{"compound": "NaFeF3 (sodium iron trifluoride)", "space_group": "Cmcm, No. 63", "method": "PBE", "atomic volume [A^3/atom]": 12.3, "lab value": "volume = 11.95 Å³/atom (300 K, diffraction)"}
{"compound": "RuRh2CoAl4", "space_group": "P4mm", "method": "PET-OMat-S (machine-learned potential)", "atomic volume [A^3/atom]": 13.1}
{"compound": "SnPb3S4", "space_group": "Pm-3m, No. 221", "method": "MACE-MPA-0 (machine-learned potential)", "atomic volume [A^3/atom]": 26.7}
{"compound": "rock-salt CaS", "space_group": "Fm-3m", "method": "PBEsol", "atomic volume [A^3/atom]": 22.3, "lab value": "volume = 23.03 Å³/atom (diffraction)"}
{"compound": "MgCd2ZnS4", "space_group": "P3m1, No. 156", "method": "PET-MAD-S 1.6 (machine-learned potential)", "atomic volume [A^3/atom]": 23.2}
{"compound": "ramsdellite manganese dioxide", "space_group": "Pnma, No. 62", "method": "PET-OMat-S (machine-learned potential)", "remark": "not the ground state", "atomic volume [A^3/atom]": 10.6, "lab value": "volume = 9.85 Å³/atom (diffraction)"}
{"compound": "Ta3Nb3P4N2", "space_group": "P1, No. 1", "method": "PET-OMat-S (machine-learned potential)", "atomic volume [A^3/atom]": 14.5}
{"compound": "NbSeSBr2", "space_group": "C2/m, No. 12", "method": "PBE+D3(BJ)", "atomic volume [A^3/atom]": 24.2}